First-principles data

trigonal Zn2LaBaGe2 in P-3m1, trigonal / SevenNet-l3i5 (machine-learned potential) / bulk modulus 49 GPa
BaPt2As in I-42d, at 0.5 GPa / BEEF-vdW / volume 28.6 Å³ per atom
hexagonal AgIn in P63/mmc, hexagonal / HSE03 / density of states within about 0.2 eV of the Fermi level 0.419 states/eV per atom / mean Fermi velocity 10.97 10⁵ m/s
tetragonal InLa2Te in P4/mmm, tetragonal / PBEsol / elastic constant C44 12.33 GPa / Drude plasma energy (mean over directions) 3.137 eV / Drude plasma energy (in the basal plane) 2.948 eV / Drude plasma energy (along c) 3.485 eV / resistivity times mean free path, ρλ (mean over directions) 21.31 10⁻¹⁶ Ω m² / resistivity times mean free path, ρλ (in the basal plane) 23.16 10⁻¹⁶ Ω m²
trigonal HgAcO6I in P312, trigonal, (10-10) plane strained biaxially by +1% / PET-MAD-S 1.6+D3(BJ) (machine-learned potential) / energy relative to the unstrained cell 1.101 meV/atom / mean in-plane stress, positive in tension 1.069 GPa
tetragonal Al2Ga2In3P7 in I-4m2, tetragonal / PBEsol (remark: doubtful) / static permittivity 12.7
orthorhombic Zr3C in Immm, orthorhombic / r2SCAN / density of states within about 0.2 eV of the Fermi level 0.823 states/eV per atom / mean Fermi velocity 2.949 10⁵ m/s
monoclinic PbTl2HgBr4 in C2/m, monoclinic, -2.25% biaxial strain in (010), no Poisson relaxation / LAK / computed smallest direct gap 2.703 eV
hexagonal BiNiLa in P63/mmc, hexagonal, keeping the LaNiSb lattice / PET-OMat-S (machine-learned potential) (remark: without LO-TO splitting) / top optical phonon 215 cm⁻¹
monoclinic GaAlPt4Fe4 in P2/m, monoclinic / LDA / density of states within about 0.4 eV of the Fermi level 0.873 states/eV per atom / spin polarisation near the Fermi level -38.55 % / largest spin moment on one atom 2.494 μB
orthorhombic AgScSrTe3 in Cmcm, orthorhombic / BLYP / volume 31.3 Å³ per atom
scheelite NbLaO4 / r2SCAN+SOC / volume 14.2 Å³ per atom [experiment: NbLaO4 (C2/c): volume = 13.95 Å³/atom (diffraction)]
rhombohedral PdZr2N in R-3m, rhombohedral, keeping the Ti2PdN lattice / r2SCAN / resistivity from phonons at 300 K (in the basal plane) 20.53 μΩ cm / resistivity from phonons at 300 K (along c) 58.43 μΩ cm / electron-phonon coupling constant λ 0.535 / electrons' mean free path at 300 K 4.954 nm
tetragonal Fe2BaPAs in I4mm, tetragonal, ε_[100] = -0.75%, uniaxial / r2SCAN+rVV10 / density of states within about 0.2 eV of the Fermi level 0.556 states/eV per atom / energy relative to the unstrained cell 0.496 meV/atom / uniaxial stress, positive in tension -1.135 GPa
WRh3 in P63/mmc / BEEF-vdW / density of states within about 0.4 eV of the Fermi level 0.766 states/eV per atom
trigonal Zr3SnCGe3 in P3m1, trigonal / r2SCAN / volume 20.9 Å³ per atom